Calculated properties

At the MACE-MPA-0 (machine-learned potential) level, tetragonal TaPO5 (space group P4/nmm) shows an elastic constant C44 of 51.59 GPa, a Poisson's ratio (Hill average) of 0.262, a longitudinal speed of sound in a polycrystal of 6.135 km/s, a transverse speed of sound in a polycrystal of 3.485 km/s and an elastic Debye temperature of 500.5 K. At the DFT (PBE) level, an orthorhombic ordered Ta0.5Nb0.5P(010) slab (space group Imm2) (8.4 Å thick film) shows a mean distance to the nearest neighbour of 2.474 Å, a distance between the film's outermost nuclei of 6.714 Å and a shortest distance between two atoms of 2.383 Å. According to DFT (PBEsol), a neutral Ag monovacancy (VAg) in orthorhombic SrAg2 (space group Imma) (24-atom supercell, Sr-rich conditions) has a formation energy of 0.38 eV. According to PBE0@PBE, a two-dimensional structure of trigonal ordered In0.5Ga0.5Se (space group P3m1) (N = 3 layers) (remark: doubtful) has an ionization potential of 5.79 eV. At the DFT (PBEsol) level, the (100) surface of NaCuSe (space group P4/nmm) (4.0 Å film) shows a surface energy of 0.44 J/m². At the AM05 level, a substitutional Sb impurity at the Bi site (SbBi) in hexagonal Cu2GaBi (space group P-6m2) (1 in every 8 substituted) (remark: doubtful) shows a density of states within about 0.4 eV of the Fermi level of 0.304 states/eV per atom. At the PW91 level, an O3-potassium chromium disulfide(11-20) slab (7.2 Å thick film) shows a net magnetic moment of 0.75 μB per atom. According to optB88-vdW, a substitutional Se impurity at the N site (SeN) (next to 2 Nb and 4 Ti) in monoclinic Ti5NbC3N3 (space group Cm) (doped with 16.7% selenium) has a density of states within about 0.4 eV of the Fermi level of 0.350 states/eV per atom. According to PW91, a neutral Ga self-interstitial (Ga_i) in trigonal ordered Ga0.5Al0.5N (space group P3m1) (36-atom supercell, referenced to the pure elements) (remark: doubtful: it includes the strain energy of another functional's geometry) has a formation energy of 9.30 eV. According to HSE06@PBE, a monoclinic BaGa2As2(010) slab (space group P2_1/c) (14.8 Å thick film) has an electron affinity of 2.40 eV. At the DFT (PBEsol) level, a neutral S monovacancy (VS) (site 1 of 2) in trigonal Zn6S2Se3Te (space group P3m1) (36-atom supercell, referenced to the pure elements) shows a formation energy of 3.65 eV. According to DFT-LDA, a two-dimensional structure of orthorhombic boron nitride (space group Fmm2) (N = 3 layers) has an ionization potential of 6.01 eV. According to DFT (PBE), Mn substituting for Li in Na2LiF3 (space group P-3m1) (1 in 4) has a substitution energy of 4.67 eV. According to DFT (PBE), LaTaO4 (space group C2/m) has a volume of 16.9 Å³ per atom. Experimentally, LaTaO4 (Cmc21) has a volume of 13.63 Å³/atom (diffraction). According to HSE06@PBE, a sheet of Cd3Br4Cl2 (space group P-1) (1 layer) has an electron affinity of 3.56 eV. According to DFT-LDA, ilmenite-type magnesium metasilicate (remark: doubtful) has a hole mass (harmonic mean over directions) of 2.572 m_e. According to PET-MAD-S 1.6 (machine-learned potential), a neutral C monovacancy (VC) in orthorhombic ditungsten carbide (space group Pbcn) (24-atom supercell, W-rich conditions) has a formation energy of 0.70 eV. According to DFT (PBE), CuPt-ordered In0.5Al0.5P (space group R3m) has a volume of 23.5 Å³ per atom. According to DFT (PBEsol), a substitutional P impurity at the Si site (PSi) (site 3 of 3) in rhombohedral CSi7 (space group R3) (1 in every 28 substituted) has a lattice constant a of 8.757 Å, a lattice constant c of 5.625 Å, a mean distance from the doped site to its nearest neighbour of 1.937 Å and a change in volume per atom of -0.295 %. According to MACE-MPA-0 (machine-learned potential), monoclinic PdHg2Al (space group Pm) has a volume of 20.5 Å³ per atom. At the PBE+D3(BJ) level, alpha-titanium trichloride (space group R-3) shows a volume of 22.5 Å³ per atom. Experiment gives it a volume of 24.04 Å³/atom (diffraction). At the DFT (PBE) level, a substitutional C impurity at the N site (CN) in trigonal ZrAlN2 (space group P-3m1) (doped with 25% carbon) shows a lattice constant a of 3.082 Å, a lattice constant c of 5.374 Å, a mean distance from the doped site to its 6 nearest neighbours of 2.214 Å and a change in volume per atom of 4.065 %. According to PBE0, a substitutional As impurity at the S site (AsS) (next to 3 Cd and 1 Zn) in trigonal Cd2ZnS2Se (space group P3m1) (doped with 25% arsenic) (remark: doubtful) has a net spin moment of the cell of 0.000 μB and a largest spin moment on one atom of 0.000 μB. According to r²SCAN+rVV10, rhombohedral TiCrI6 (space group R3) has a largest spin moment on one atom of 3.152 μB.